DFT results

Q: What does PET-MAD-S 1.6 (machine-learned potential) give for a sheet of Sb2SeTe2 (+1.2% biaxial strain in its plane)?
A: The lowest optical phonon frequency at Γ (imaginary shown as negative) is 40.39 cm-1.

Q: What does DFT (r2SCAN) give for β1-NiZn [P4/mmm]?
A: The density of states within about 0.2 eV of the Fermi energy is 0.286 states/eV per atom and the average electron speed at the Fermi level is 7.726 10⁵ m/s.

Q: What does vdW-DF-C09 give for MgZnO2 [P3m1]?
A: The V/N is 12.0 Å3/atom.

Task: estimate the DFT-PBEsol result for MnZnO2 [P-6m2] (remark: not the ground state).
Answer: mass density 5.302 g cm⁻³, average nearest-neighbor distance 2.051 Å, cell parameter a 3.553 Å, unit-cell parameter c 4.365 Å and average O-site bond length (5 nearest neighbors) 2.104 Å

Task: estimate the HSEsol result for OsSb2 [Pnnm].
Answer: calculated VBM–CBM gap 0.93 eV
In experiments on it, the optical gap is 0.21 eV (at 298 K, by diffuse reflectance).

Q: What does PW91 give for a nanosheet of CdI2 (in-plane εxx = εyy = +2%)?
A: The direction-averaged hole mass mh (harmonic mean) is 0.687 m_e, the ΔE vs. the undeformed cell is 3.828 meV per atom and the average in-plane stress σ2D (+ tensile, − compressive) is 0.596 N/m.

Q: What does DFT-PBE give for CoNiSb6 [C2/m]?
A: The density of states within about 0.4 eV of the Fermi energy is 0.409 states/eV per atom.

Q: What does WC give for AgIn2Ge2 [I41/amd] (remark: doubtful: it includes the strain energy of another functional's geometry)?
A: The formation energy is 0.17 eV atom⁻¹.

Q: What does WC give for HfZrTiN3 [P3m1] (ε_biax = -1.5% in the (0001) plane)?
A: The density of states within about 0.2 eV of the Fermi energy is 0.325 states/eV per atom.

Q: What does GFN1-xTB (tight binding) give for HfSi2N4 [Imma] (lattice fixed to that of GeSi2N4) (remark: doubtful)?
A: The CBM effective mass is 0.97 m_e.

Task: estimate the DFT-PBEsol result for marcasite-type RuP2 [Pnnm] (at 12 GPa).
Answer: V/N 13.6 Å3/atom
When RuP2 (Pnnm) at ambient pressure is measured, the volume is 14.42 Å³/atom (diffraction).

Q: What does vdW-DF-C09 give for CdHgSTe [P3m1] (-1% biaxial strain in the (0001) plane)?
A: The lowest optical phonon frequency at Γ (imaginary shown as negative) is 13.35 cm-1.

Q: What does GFN1-xTB (tight binding) give for SiGe [R-3m]?
A: The V/N is 23.0 Å3/atom.

Q: What does DFT-PBE give for Ba2SnTiO6 [Amm2]?
A: The V/N is 14.2 Å3/atom.

Q: What does DFT-PBEsol give for La2ScAlO6 [I4/m]?
A: The mass density is 6.246 g cm⁻³, the average nearest-neighbor distance is 2.030 Å, the cell parameter a is 5.494 Å, the unit-cell parameter c is 7.852 Å and the average La-site bond length (4 nearest neighbors) is 2.470 Å.

Q: What does DFT-PBE give for α-MnS (remark: not the ground state)?
A: The total magnetic moment per atom is 2.27 μ_B/atom.